| Formula | Symmetry | Case | Functional | Remark | Result | observed |
|---|---|---|---|---|---|---|
| tetragonal Ag2Lu | I4/mmm | - | PBEsol | - | mean density of states in a window of roughly ±0.2 eV centred on EF 0.341 states/eV per atom; Fermi velocity averaged over the Fermi surface 6.637 10⁵ m/s; isotropically averaged Drude plasma energy 4.980 eV; ħω_p,ab 5.142 eV; Drude ħω_p (c-axis component) 4.638 eV; orientation-averaged ρλ product 15.63 10⁻¹⁶ Ω m² | - |
| orthorhombic FeMnNiPt | Pmmm | uniaxial strain ∥ [100]: +3% | PBE | - | mean density of states in a window of roughly ±0.2 eV centred on EF 1.136 states/eV per atom; spin polarisation in the vicinity of the Fermi level -31.25 %; highest spin moment of any atom 3.291 μ_B; energy relative to the unstrained structure 5.239 meV atom⁻¹; uniaxial stress (tension positive) 4.433 GPa | - |
| trigonal PSeTe2Y2 | P-3m1 | - | PBE | - | mean density of states in a window of roughly ±0.2 eV centred on EF 1.182 states/eV per atom | - |
| trigonal S2SeTeV2 | P3m1 | - | vdW-DF-cx | - | mean density of states in a window of roughly ±0.2 eV centred on EF 0.552 states/eV per atom; spin polarisation in the vicinity of the Fermi level -8.65 %; highest spin moment of any atom 0.856 μ_B | - |
| CrTaS4 | - | sheet | WC | not the ground state | mean density of states in a window of roughly ±0.2 eV centred on EF 0.499 states/eV per atom; spin polarisation in the vicinity of the Fermi level 39.21 %; highest spin moment of any atom 2.358 μ_B | - |
| GaAlB2N4 | P3m1 | at 4 GPa | r2SCAN+rVV10 | - | mean density of states in a window of roughly ±0.2 eV centred on EF 0.336 states/eV per atom | - |
| tetragonal SeW2 | P4/nmm | - | PBE+D3(BJ) | - | mean density of states in a window of roughly ±0.2 eV centred on EF 0.561 states/eV per atom | - |
| cubic Se | Pm-3m | - | rev-vdW-DF2 | - | mean density of states in a window of roughly ±0.2 eV centred on EF 0.507 states/eV per atom; Fermi velocity averaged over the Fermi surface 15.95 10⁵ m/s; total energy with respect to the P3221 structure 118.6 meV atom⁻¹ | - |
| cubic BaCr2O6Sr | Fm-3m | - | r2SCAN | - | mean density of states in a window of roughly ±0.2 eV centred on EF 0.769 states/eV per atom; highest spin moment of any atom 1.957 μ_B | - |
| L12-ordered Fe3Pt | - | - | r2SCAN | - | mean density of states in a window of roughly ±0.2 eV centred on EF 0.960 states/eV per atom; Fermi velocity averaged over the Fermi surface 3.064 10⁵ m/s; spin polarisation in the vicinity of the Fermi level -79.43 %; highest spin moment of any atom 3.050 μ_B | ordered moment = 2.7 μB (for Fe) |
| rhombohedral C2HfN3V4 | R3m | at a pressure of 8 GPa | PBE | - | mean density of states in a window of roughly ±0.2 eV centred on EF 0.638 states/eV per atom | - |
| double perovskite Ba2CoMoO6 | - | at a pressure of 10 GPa | r2SCAN | - | mean density of states in a window of roughly ±0.2 eV centred on EF 0.427 states/eV per atom; spin polarisation in the vicinity of the Fermi level -100 %; highest spin moment of any atom 2.718 μ_B | Ba2CoMoO6 (Fm-3m) at ambient pressure: ordered moment = 2 μB (for Co, 4 K, neutron diffraction) |
| NaCl-type LaO | - | - | rSCAN | - | mean density of states in a window of roughly ±0.2 eV centred on EF 0.496 states/eV per atom | - |
| tetragonal CuFPSn | P4/mmm | - | PBE | - | mean density of states in a window of roughly ±0.2 eV centred on EF 0.154 states/eV per atom; Fermi velocity averaged over the Fermi surface 11.51 10⁵ m/s; Voigt–Reuss–Hill shear modulus 34.08 GPa; VRH-averaged elastic modulus E 87.28 GPa; elastic stiffness c11 87.46 GPa; elastic stiffness c12 33.75 GPa | - |
| orthorhombic CoFeTe2 | Imm2 | +2.4% isotropic strain within the (001) plane | PBEsol | - | mean density of states in a window of roughly ±0.2 eV centred on EF 0.945 states/eV per atom; spin polarisation in the vicinity of the Fermi level -8.29 %; highest spin moment of any atom 1.738 μ_B; energy relative to the unstrained structure 11.86 meV atom⁻¹; direction-averaged in-plane stress σip (positive for tension) 4.374 GPa | - |
| TiNbCo6 | P-6m2 | +1.5% shear strain between [0001] and [1-100] | revTPSS | - | mean density of states in a window of roughly ±0.2 eV centred on EF 0.938 states/eV per atom; highest spin moment of any atom 0.001 μ_B | - |